AlN₂Sc [R3̄m] by PBEsol -> εs 31.4
GeSn [I2₁2₁2₁] by PBEsol -> a-axis lattice constant 6.106 Å, b-axis lattice constant 6.110 Å, cell length c 12.21 Å, density 5.581 g/cc, mean NN distance 2.578 Å, smallest first-neighbour distance of tin 2.628 Å
B2 MnNi, at a pressure of 16 GPa by revPBE -> magnetic moment per atom 2.12 μB/atom
Ge3Sn [P-4m2] by GFN1-xTB (tight binding) -> K0 69 GPa
rock-salt cadmium telluride [Fm3̄m] by WC -> mean density of states in a window of roughly ±0.2 eV centred on EF 0.413 states/eV per atom, average Fermi velocity 5.681 10⁵ m/s, arithmetic mean of the Voigt and Reuss shear moduli 25.35 GPa, aggregate Young's modulus Y (VRH) 67.50 GPa, C11 130.7 GPa, C12 34.58 GPa [observed: CdTe (F-43m): shear modulus = 13.9 GPa (polycrystal), Young's modulus = 37.3 GPa]
MoRu₂Ti [P4/mmm], in the unit cell of TiNbRu₂ by PBEsol (remark: without LO-TO splitting) -> highest optical phonon frequency at Γ 272 cm⁻¹
CoZnTe2 [P-3m1], +1.5% uniaxial strain along [11-20] by PBEsol -> average strain perpendicular to the loading direction -0.548 %
TaNb3C4 [P-6m2], +1.6% biaxial strain in the (0001) plane by PBE -> a-axis lattice constant 3.765 Å, cell length c 8.828 Å, density 7.777 g/cc, mean NN distance 2.174 Å, smallest first-neighbour distance of tantalum 2.174 Å, maximum distance from Ta to its first-shell neighbors 2.199 Å
GeO₈Si₂Sn [P3], at a pressure of 4 GPa by r2SCAN+D3(BJ) (remark: doubtful) -> harmonic mean of the directional hole effective masses 1.551 m₀
NaSe₆Ti₃ [P3̄m1] by r2SCAN+rVV10 -> mean density of states in a window of roughly ±0.2 eV centred on EF 0.417 states/eV per atom
SSe₃W₂ [P3m1] by optB88-vdW -> calculated Eg (direct) 1.174 eV
β-silicon nitride, P63 before optimization by B3LYP -> calculated band gap Eg 6.29 eV [observed: Si3N4 (amorphous): band gap = 5.0 eV (298 K)]
Ge₂HfO₈Zr [C222] by PBE -> electron effective mass 0.56 m₀
cubic barium titanate [Pm3̄m], ε_biax = +2.4% in the (110) plane by CHGNet 0.3.0 (machine-learned potential) -> mean atomic volume 13.6 Å3/atom [observed: unstrained BaTiO3 (Pm-3m): volume = 12.87 Å³/atom (diffraction)]
C₂CuFe₇ [P4/mmm], under biaxial strain of -1.5% in the (001) plane, other dimensions fixed by LDA -> mean NN distance 1.962 Å, smallest first-neighbour distance of iron 1.799 Å, maximum distance from Fe to its first-shell neighbors 2.582 Å
N₈SiTi₅ [R3̄m] by PET-MAD-S 1.6 (machine-learned potential) -> arithmetic mean of the Voigt and Reuss shear moduli 105.3 GPa, aggregate Young's modulus Y (VRH) 274.8 GPa, C11 417.9 GPa, C12 163.8 GPa, C13 140.3 GPa, C33 392.9 GPa